Computed values

Compound; Symmetry; Case; Functional; Remark; Highest-frequency Γ mode without LO–TO splitting [cm⁻¹]; expt.
monoclinic AuPS2; No. 6; +2% biaxial strain parallel to (100); vdW-DF2; without LO-TO splitting; 514; -
rhombohedral BaCuGaSr; No. 160; -; PET-MAD-S 1.6 (machine-learned potential); without LO-TO splitting; 162; -
orthorhombic chlorogermane; No. 36; 4 GPa; rVV10; without LO-TO splitting; 2202; -
monoclinic AgLu3O6; No. 10; -; MACE-MPA-0 (machine-learned potential); without LO-TO splitting; 648; -
orthorhombic GeK4Sb4Si; No. 23; -; DFT (PBEsol); without LO-TO splitting; 331; -
rhombohedral tantalum monoxide; No. 166; 8 GPa; HISS; without LO-TO splitting; 447; -
rhombohedral CMoNTi; No. 166; -; PET-OMAD-S (machine-learned potential); without LO-TO splitting; 673; -
orthorhombic zirconium germanate; No. 31; -; rigid-ion Morse (force field); without LO-TO splitting; 958; ZrGeO4 (I41/a): highest zone-centre phonon = 802 cm⁻¹ (powder, Raman spectroscopy)
Ag2GaBSSe3; P1; -; r2SCAN meta-GGA; without LO-TO splitting; 596; -
orthorhombic CoCuTiW; No. 47; uniaxial strain ε = +1% along [001]; HISS; without LO-TO splitting; 356; -
monoclinic Au2CsK2P2Rb; No. 6; -2% biaxial strain parallel to (001); HSE06 hybrid DFT; without LO-TO splitting; 309; -
BaTe3; Cmcm; -; PET-OMAD-S (machine-learned potential); "doubtful: it relaxed to a cell whose proportions differ from the given one's by over 8%; without LO-TO splitting"; 168; -